Na2LiTaS4 (space group P-42m, no. 111), -1% strain applied along the [100] axis
functional: r²SCAN
minimum optical phonon frequency ω_min at the Γ point (imaginary modes negative): 40.62 cm^-1

W3Cu (space group Pm-3n)
functional: PET-OMAD-S (machine-learned potential)
isotropic shear modulus μ (Hill approximation): 93.86 GPa
modulus of elasticity (Hill average): 251.1 GPa
elastic constant C11: 483.4 GPa
elastic constant C12: 145.3 GPa
elastic constant C44: 61.92 GPa
Hill-averaged Poisson ratio: 0.338

ZnAlSbTe (space group R3m, no. 160), +2% [1-100] uniaxial strain, lateral dimensions fixed
functional: GGA-PBEsol
calculated band gap: 0.97 eV

BaZn2GaSn (space group I4mm, no. 107)
functional: SevenNet-0 (machine-learned potential)
remark: doubtful: it relaxed to a cell whose proportions differ from the given one's by over 8%
ΔEf: -0.41 eV/atom

Cs2CoClF5 (space group I4mm, no. 107)
functional: r²SCAN
remark: doubtful: the run may have ended in a false, metastable or unconverged electronic or spin state
magnetization M: 0.56 μB per atom

HfTiSe2Te2 (space group P3m1, no. 156)
functional: r2SCAN+D3(BJ)
lattice constant a: 3.760 Å
cell length c: 12.88 Å
ρ: 6.730 g cm⁻³
mean NN distance: 2.678 Å

ordered GeS0.5Te0.5 (space group Cm, no. 8), biaxially strained by +1% in the (100) plane
functional: GGA-PBEsol
mean atomic volume: 23.0 Å^3/atom

M'-yttrium orthotantalate (space group P2/c, no. 13), biaxially strained by -0.5% in the (010) plane
functional: DD-PBE0
calculated Eg (direct): 6.693 eV
measured: unstrained YTaO4 (C2/c): optical gap 5.0 eV (single crystal, absorption edge from Tauc plots of polarized transmittance)

HfW2SiC4 (space group P3m1, no. 156)
functional: GGA-PBEsol
ΔEf: 0.25 eV/atom

Na4SeS (space group P4/mmm)
functional: TPSS
mean atomic volume: 25.2 Å^3/atom

ZnAgCu (space group I4mm, no. 107)
functional: r²SCAN
room-temperature resistivity: 4.8 μΩ-cm

MgAgCl3 (space group R-3), +4.5% biaxial strain in the (0001) plane, other dimensions held
functional: r²SCAN
remark: doubtful: two programs disagree under PBEsol
Δn (ne − no): -0.111

δ-CsPbI3 (space group Pnma)
functional: r²SCAN
calculated band gap: 2.88 eV

Ta5W (space group P-3m1)
functional: SevenNet-l3i5 (machine-learned potential)
minimum optical phonon frequency ω_min at the Γ point (imaginary modes negative): 80.15 cm^-1

AgCuGa (space group Cc, no. 9)
functional: GGA-PBEsol
ρ: 9.261 g cm⁻³
mean NN distance: 2.625 Å
lattice constant a: 8.106 Å
lattice parameter b: 4.811 Å
cell length c: 5.304 Å
β angle of the conventional unit cell: 123.3 degrees

CaSF (space group C2/m), on the lattice of BaSF
functional: PET-MAD-S 1.6 (machine-learned potential)
minimum optical phonon frequency ω_min at the Γ point (imaginary modes negative): -73.19 cm^-1

MgZnO2 (space group Cmmm), +0.5% biaxial strain in the (001) plane
functional: r²SCAN
mean atomic volume: 12.4 Å^3/atom

VWRhPt (space group Pmmm, no. 47), shear strain of +3% between the [100] and [001] directions
functional: GGA-PBEsol
DOS near EF (about ±0.2 eV): 0.547 states/eV per atom
average electron speed at the Fermi level: 5.794 10⁵ m/s
strain energy Es: 7.556 meV atom⁻¹
shearing stress (τ): 5.762 GPa

hafnium monosulfide (space group P63/mmc, no. 194)
functional: r²SCAN
remark: without LO-TO splitting
top zone-centre optical mode: 315 cm^-1

CsAgSnCl6 (space group P312)
functional: HSE
calculated Eg (direct): 3.506 eV

AuZnIn (space group F-43m, no. 216)
functional: r²SCAN
minimum optical phonon frequency ω_min at the Γ point (imaginary modes negative): 114.1 cm^-1
electron mean free path (EMFP) at 300 K: 12.56 nm

V5Ge (space group Cmmm, no. 65), with the lattice vectors of V5Sn
functional: PET-OMat-S (machine-learned potential)
minimum optical phonon frequency ω_min at the Γ point (imaginary modes negative): 98.30 cm^-1

ordered Ba0.5Sr0.5Ag2 (space group Immm, no. 71)
functional: GGA-PBEsol
DOS near EF (about ±0.2 eV): 0.369 states/eV per atom
isotropic shear modulus μ (Hill approximation): 17.71 GPa
modulus of elasticity (Hill average): 46.49 GPa
Hill-averaged Poisson ratio: 0.312
longitudinal wave speed cL in a polycrystal: 3.102 km/s
aggregate shear-wave velocity VS: 1.621 km/s

LaZr2Ir2 (space group I4/mmm, no. 139)
functional: mBEEF
DOS near EF (about ±0.2 eV): 0.682 states/eV per atom

In2Al2PAs3 (space group R3m, no. 160)
functional: GFN1-xTB (tight binding)
minimum optical phonon frequency ω_min at the Γ point (imaginary modes negative): 11.58 cm^-1

Lu2Se3 (space group P21/m)
functional: HSE12
calculated Eg (direct): 1.965 eV
ΔE (vs. R-3c phase): 64.73 meV atom⁻¹

V2Ag3Zn (space group P4/mmm)
functional: GGA-PBEsol
remark: not the ground state; doubtful
ΔEf: 0.27 eV/atom

quaternary Heusler MnCoNiSn (space group F-43m, no. 216)
functional: MS-PBEl
mean atomic volume: 13.7 Å^3/atom

Co4Ti3Mn (space group Im-3m)
functional: vdW-DF-cx
ΔEf: -0.35 eV/atom

Mg6ZnS2Se5 (space group R3m)
functional: PET-OMAD-S (machine-learned potential)
ΔEf: -1.18 eV/atom

CdLa2SiO6 (space group R-3, no. 148)
functional: HSE
ΔEf: -2.83 eV/atom

BaLaNO (space group R3m)
functional: PBEsol+D4
remark: doubtful: the cell's symmetry or starting geometry may have kept it from a lower structure
minimum optical phonon frequency ω_min at the Γ point (imaginary modes negative): 52.97 cm^-1